Calculated properties

NASICON-type Na<sub>3</sub>Fe<sub>2</sub>(PO<sub>4</sub>)<sub>3</sub> (space group C2/c) by r2SCAN+U → calculated band gap 2.77 eV
CsYMnCl<sub>6</sub> (space group P312) by HSE → calculated band gap 5.43 eV
K<sub>3</sub>Ba<sub>2</sub>NpO<sub>6</sub> (space group C2/m) by HSE → calculated band gap 3.09 eV
K<sub>3</sub>Ti<sub>2</sub>Cl<sub>9</sub> (space group Cmc2<sub>1</sub>) by HSE → calculated band gap 2.46 eV
scheelite-type CsRuO4 (space group I41/a) by HSE → calculated band gap 1.61 eV
K3OsO4(OH)2 (space group P21/m) by HSE → calculated band gap 2.12 eV
Mg<sub>2</sub>Ti<sub>7</sub>O<sub>15</sub> (space group P2<sub>1</sub>/m) by HSE → calculated band gap 0.13 eV
delafossite CoPdO<sub>2</sub> (space group R-3m) by HSE → calculated band gap 0.00 eV; vs observed: band gap 0 eV (delafossite, metallic, no gap)